{"formula": "cubic MnF2", "sg": "Fd-3m", "xc": "r2SCAN+U", "total magnetic moment per atom [μB/atom]": 0.00}
{"formula": "trigonal Nb4Fe7Si", "sg": "P-3m1", "xc": "r2SCAN+rVV10", "E_f [eV per atom]": -0.19}
{"formula": "orthorhombic K5HfO3N", "sg": "Pbca", "xc": "r2SCAN", "total magnetic moment per atom [μB/atom]": 0.00}
{"formula": "monoclinic Pb5SnO8", "sg": "P2/m", "xc": "HSE06, with r2SCAN's spin-orbit correction", "calculated bandgap of the PV cell absorber [eV]": 1.66}
{"formula": "orthorhombic SrY2NiO5", "sg": "Pna21", "xc": "r2SCAN+U", "atomic volume [Å³/atom]": 13.2}
{"formula": "monoclinic GeNbSbO5", "sg": "P21/c", "xc": "r2SCAN+rVV10", "atomic volume [Å³/atom]": 14.0}
{"formula": "orthorhombic MnScTiS4", "sg": "Imma", "xc": "r2SCAN", "atomic volume [Å³/atom]": 20.3}
{"formula": "tetragonal Mn2CoGa(221)", "sg": "P42/mnm", "xc": "r2SCAN", "surface energy σ [J/m2]": 1.63}
{"formula": "orthorhombic GaTiN2", "sg": "Amm2", "case": "no spin", "xc": "r2SCAN", "atomic volume [Å³/atom]": 10.7}
{"formula": "monoclinic Ba3La2Sb4", "sg": "P21/c", "xc": "r2SCAN", "E_f [eV per atom]": -1.40}
{"formula": "L10 NiCu", "case": "double counting: fixed, kelvin: 600", "xc": "PBEsol+DMFT at 600 K with a fixed double counting", "spectral weight on magnetic ions normalised to the total at the poorer edge of the DMFT energy gap, assigned 0 if there is no gap or a broad band sets it [%]": 0.00}
{"formula": "ZnNiFeGaO5", "sg": "P3m1", "xc": "r2SCAN+U", "total magnetic moment per atom [μB/atom]": 0.00}
{"formula": "orthorhombic CaCO3", "sg": "C2221", "xc": "r2SCAN", "r2SCAN high-frequency relative permittivity": 3.08, "measured": "CaCO3 (calcite, R-3c): electronic permittivity 2.683 (in the basal plane, extrapolated from visible refractive index, refractive index dispersion)"}
{"formula": "η-Mn3N2", "xc": "r2SCAN with spin-orbit coupling, self-consistent", "magnetic anisotropy energy density K calculated self-consistently with r²SCAN [MJ/m³]": -1.58, "self-consistent r2SCAN magnetic anisotropy energy per magnetic atom [meV]": -0.174}
{"formula": "orthorhombic Mg2NbN3", "sg": "Amm2", "xc": "r2SCAN", "total magnetic moment per atom [μB/atom]": 0.00}
{"formula": "MgAu", "sg": "I41/amd", "xc": "a learned potential, at 300 K with vibrations, on a structure that the potential relaxed and DFT didn't", "mean atomic volume at T = 300 K from a machine-learned force field with lattice vibrations [Å³/atom]": 17.37, "measured": "MgAu (Pm-3m): volume 17.48 Å³/atom (diffraction)"}
{"formula": "rhombohedral Mg3SeO6", "sg": "R-3", "xc": "r2SCAN", "mass density [g cm⁻³]": 4.04, "formation energy with respect to competing phases [meV per atom]": 14, "cohesion energy [eV per atom]": 4.59}
{"formula": "orthorhombic VNi8As2", "sg": "Immm", "xc": "PBEsol", "mass density [g cm⁻³]": 8.83, "formation energy with respect to competing phases [meV per atom]": 46, "Fermi-level density of states [per eV per atom]": 0.70}
{"formula": "FeScSb2O6", "sg": "P-1", "xc": "r2SCAN+U+rVV10", "E_f [eV per atom]": -2.09}
{"formula": "Ba2(SO5)(SO3)", "sg": "Pm", "xc": "r2SCAN", "mass density [g cm⁻³]": 4.02, "formation energy with respect to competing phases [meV per atom]": 478, "cohesion energy [eV per atom]": 4.67, "measured": "BaSO4 (Pnma): cohesive energy 2929 kJ/mol (298.15 K, enthalpy of atomisation at 298 K); BaSO4 (barite, Pnma): density 4490 kg/m³"}
{"formula": "hexagonal Ti3Mn3GaSi2", "sg": "P-62m", "xc": "PBEsol", "E_f [eV per atom]": -0.54}
{"formula": "trigonal Fe2VS4(0001)", "sg": "P-3m1", "xc": "r2SCAN", "E_vac − E_F [eV]": 5.32}
{"formula": "tetragonal Ga2SnTe", "sg": "I-42d", "xc": "r2SCAN+rVV10", "total magnetic moment per atom [μB/atom]": 0.00}
{"formula": "trigonal MnS", "sg": "P-3m1", "xc": "r2SCAN+rVV10", "magnetization allowing for noncollinear spins [T]": 0.00, "net magnetic moment per magnetic atom with unconstrained spin directions [μ_B]": 0.00}